Calculated properties

formula & space group & case & theory & remark & result & measured \\
\hline
Ba5 O1 Sb2 Te1 & P4/mmm & - & PBEsol & - & volume 37.1 A^3/atom & - \\
Ba1 Si2 & P4₃32 & -2% equibiaxial strain in (111) & PBEsol & - & calculated VBM–CBM gap 0.00 eV & unstrained Ba1 Si2 (Pnma): band gap 1.24 eV (diffuse reflectance) \\
As1 Ba2 I1 & R3̄m & - & SOGGA & - & volume 39.7 A^3/atom & - \\
10H-SiC & P3m1 & [0001] axis strained uniaxially by +0.5% & r2SCAN & without LO-TO splitting & ω_max(Γ) 957 cm^-1 & unstrained SiC (3C (zinc blende), F-43m): highest zone-centre phonon 797.5 cm⁻¹ (292 K, FTIR reflectance) \\